Simulation summary

At the HSE06 level, ordered MnSn<sub>0.5</sub>Ge<sub>0.5</sub> (I4mm) (+3% biaxial strain in the (001) plane) shows a computed bandgap of 0.00 eV.

According to PBEsol, BeMnSe<sub>2</sub> (I-42d) (remark: not the ground state) has a net magnetization of 1.25 μB per atom.

At the HSE06 level, IrPSb (P2<sub>1</sub>/c) (+1.6% biaxial strain in the (001) plane, other dimensions held) shows a computed bandgap of 1.43 eV.

According to PBEsol, In2TaNbO8 (P2) (-2.4% biaxial strain in the (010) plane) has a strain energy E<sub>s</sub> of 12.65 meV per atom and a mean in-plane stress (negative in compression) of -6.781 GPa.

According to SevenNet-0 (machine-learned potential), Au4Ag5 (I4/mmm) has a lowest ω<sub>opt</sub>(Γ) (< 0 if imaginary) of 55.47 cm^-1.

At the PET-OMat-S (machine-learned potential) level, ZrTaV2GeSi (Pm) shows an enthalpy of formation of -0.61 eV atom⁻¹.

According to PBEsol, NOV<sub>4</sub> (I4<sub>1</sub>md) has an average volume per atom of 10.4 A^3/atom.

At the rev-vdW-DF2 level, 2H-WSe2 (P63/mmc) (+1.12% shear strain between [1-100] and [11-20]) shows an orientationally averaged effective hole mass (harmonic average) of 0.897 m₀, a median energy of optical transitions of 4.001 eV, a strain energy E<sub>s</sub> of 0.618 meV per atom and a tangential stress of 0.859 GPa. Measurements on WSe2 (2H (Bernal-stacked) bilayer, P63/mmc) find a hole mass of 0.38 m_e (few layers, 2 layers, scanning SET compressibility).

At the EAM (force field) level, AgAuW<sub>16</sub> (C2/m) shows a lowest ω<sub>opt</sub>(Γ) (< 0 if imaginary) of 88.97 cm^-1.

According to WC, La4Co2ZnCd2 (Pm) has a density of states N(E) averaged over approximately E<sub>F</sub> ± 0.2 eV of 0.862 states/eV per atom.

According to r²SCAN-L, Hf<sub>2</sub>MnS<sub>4</sub> (C2/m) has a density of states N(E) averaged over approximately E<sub>F</sub> ± 0.2 eV of 0.338 states/eV per atom, a spin polarization near the Fermi level of 2.60 % and a highest spin magnetic moment among all atomic sites of 3.971 Bohr magnetons.

According to optPBE-vdW, Al<sub>2</sub>CoCu<sub>6</sub>Ru<sub>3</sub> (Cm) (remark: doubtful: it includes the strain energy of another functional's geometry) has an enthalpy of formation of -0.01 eV atom⁻¹.